{"compound": "h-boron nitride", "space_group": "P6_3/mmc", "system": "under uniaxial strain of -0.8% in the [11-20] direction", "method": "DFT-PBE", "remark": "doubtful: the cell may not be fully relaxed", "harmonic average of the effective mass of holes over crystal directions [m_0]": 0.942}
{"compound": "Al4NPAs2", "space_group": "R3m", "method": "DFT-PBEsol", "cell volume per atom [Å³/atom]": 18.9}
{"compound": "MgCr2O4 (magnesium chromite)", "space_group": "I4_1/amd", "system": "ε_biax = +2% in the (001) plane", "observed": "unstrained MgCr2O4 (I41/amd): ordered moment = 1.94 μB (for Cr, neutron diffraction)", "method": "DFT-r2SCAN", "harmonic average of the effective mass of holes over crystal directions [m_0]": 2.207, "largest atomic spin magnetic moment [Bohr magnetons]": 2.839, "E_strain [meV atom⁻¹]": 5.701, "average in-plane normal stress (+ tensile, − compressive) [GPa]": 4.429}
{"compound": "Al2NP", "space_group": "R3m", "system": "under uniaxial strain of -1.5% in the [0001] direction", "method": "DFT-PBE", "lattice constant a [Å]": 3.493, "c-axis length [Å]": 17.21, "mass density [g cm⁻³]": 2.710, "mean nearest-neighbor separation [Å]": 2.032, "shortest Al–X distance (X in the first shell) [Å]": 1.897, "maximum distance from Al to its first-shell neighbors [Å]": 2.078}
{"compound": "gallium-I", "system": "under uniaxial strain of +1.6% in the [010] direction", "observed": "unstrained Ga (Cmce): volume = 19.47 Å³/atom (diffraction)", "method": "MACE-MPA-0 (machine-learned potential)", "cell volume per atom [Å³/atom]": 20.3}
{"compound": "Ni2Se3O8", "space_group": "C2/c", "method": "DFT-r2SCAN", "magnetization M [μB/atom]": 0.00}
{"compound": "MgGeO3 (magnesium metagermanate)", "space_group": "C2/m", "system": "under uniaxial strain of +1.5% in the [100] direction", "observed": "unstrained MgGeO3 (C2/c): volume = 10.88 Å³/atom (293 K, diffraction)", "method": "rigid-ion Morse (force field)", "cell volume per atom [Å³/atom]": 11.2}
{"compound": "L21 Ru2FeSn", "observed": "ordered moment = 3.16 μB (for Fe, at 15 K, by neutron diffraction, on a powder)", "method": "LAK", "N(E) within ~0.2 eV of E_F [states/eV per atom]": 0.435, "average v_F [10⁵ m/s]": 5.032, "near-E_F spin polarization [%]": -4.40, "largest atomic spin magnetic moment [Bohr magnetons]": 3.370}
{"compound": "MoSeTe", "space_group": "R3m", "system": "[1-100], [0001] shear strain component = +4.5%", "method": "PBE+D3(BJ)", "calculated bandgap energy [eV]": 0.56}
{"compound": "Pb2ZrTiO6 (PZT 50/50)", "space_group": "R3m", "method": "BLYP", "heat of formation [eV/atom]": -2.64}
{"compound": "Ga3AlN4", "space_group": "Cm", "method": "r2SCAN+D3(BJ)", "remark": "doubtful: it includes the strain energy of another functional's geometry", "heat of formation [eV/atom]": -0.89}
{"compound": "Zn3HgSTe3", "space_group": "Pmm2", "method": "r2SCAN+SOC", "remark": "doubtful: it includes the strain energy of another functional's geometry", "heat of formation [eV/atom]": -0.51}
{"compound": "AgPS3", "space_group": "C2/m", "method": "DFT-HSE06", "calculated bandgap energy [eV]": 2.33}
{"compound": "HfZrSe2Te2", "system": "sheet, +2% uniaxial strain along a shortest lattice vector", "method": "WC", "N(E) within ~0.2 eV of E_F [states/eV per atom]": 0.151}
{"compound": "AlTaSe4", "space_group": "P-6m2", "method": "r2SCAN+D3(BJ)", "mass density [g cm⁻³]": 6.548, "mean nearest-neighbor separation [Å]": 2.575, "lattice constant a [Å]": 3.459, "c-axis length [Å]": 12.82, "average distance from the Al site to its 6 nearest neighbors [Å]": 2.553}
{"compound": "WMo3S4Se4", "space_group": "P3m1", "system": "ε_biax = -2% in the (0001) plane", "method": "GFN1-xTB (tight binding)", "remark": "doubtful: it relaxed to a cell whose proportions differ from the given one's by over 8%", "effective mass of electrons [m_0]": 1.13}